Measurements on GaAs0.5P0.5 (alloy, F-43m) find a band gap of 2.0 eV (300 K).
Q: What does DFT (PBEsol) give for CuAu-ordered GaAs$_{0.5}$P$_{0.5}$?
A: The computed band gap E$_{g}$ is 0.97 eV.